{"formula": "sodium calcium arsenide (NaCaAs)", "sg": "#129", "xc": "HSE06", "calculated smallest direct gap [eV]": 1.92, "calculated energy gap including spin-orbit interaction [eV]": 1.70}
{"formula": "Mg₂Ge₃O₈", "sg": "#186", "xc": "HSE06", "calculated smallest direct gap [eV]": 4.89, "calculated energy gap including spin-orbit interaction [eV]": 4.84, "volumetric mass density [g cm⁻³]": 4.92, "energy relative to competing phases [meV per atom]": 49}
{"formula": "baddeleyite-type niobium oxynitride", "xc": "HSE06", "calculated smallest direct gap [eV]": 2.89, "lab value": "NbON (P21/c): band gap 2.1 eV (film)"}
{"formula": "zinc hafnium nitride (ZnHfN₂)", "sg": "#33", "xc": "HSE06", "calculated smallest direct gap [eV]": 4.30}
{"formula": "barium scandium fluoride (BaSc₂F₈)", "sg": "#12", "xc": "HSE06", "calculated smallest direct gap [eV]": 8.06}
{"formula": "ZnScGaO4", "sg": "R3m", "xc": "HSE06", "calculated smallest direct gap [eV]": 4.21, "calculated energy gap including spin-orbit interaction [eV]": 4.20}
{"formula": "calcium gallium phosphide (Ca₃Ga₂P₄)", "sg": "#15", "xc": "HSE06", "calculated smallest direct gap [eV]": 1.76, "calculated energy gap including spin-orbit interaction [eV]": 1.70}
{"formula": "MgNb4O10", "sg": "P1", "xc": "HSE06", "calculated smallest direct gap [eV]": 1.32, "calculated energy gap including spin-orbit interaction [eV]": 1.25}
{"formula": "Sr3Ir2O7", "sg": "P2/c", "xc": "HSE06", "calculated smallest direct gap [eV]": 1.33, "lab value": "Sr3Ir2O7 (I4/mmm): smallest direct gap 0.3 eV (single crystal, 10 K, optical conductivity from ab-plane reflectivity)"}
{"formula": "Na5UO2(HSO4)(SO4)3·H2O", "sg": "P-1", "xc": "HSE06", "calculated smallest direct gap [eV]": 3.95, "calculated energy gap including spin-orbit interaction [eV]": 3.73}
{"formula": "trirutile nickel antimonate", "xc": "r2SCAN+U", "calculated smallest direct gap [eV]": 1.97, "lab value": "NiSb2O6 (tetragonal trirutile, P42/mnm): band gap 3.2 eV (powder, nanostructure, UV-vis absorption)"}
{"formula": "Ba₃Mn₂O₈ (barium manganate(V))", "sg": "#166", "xc": "HSE06", "calculated smallest direct gap [eV]": 3.68, "calculated energy gap including spin-orbit interaction [eV]": 3.64}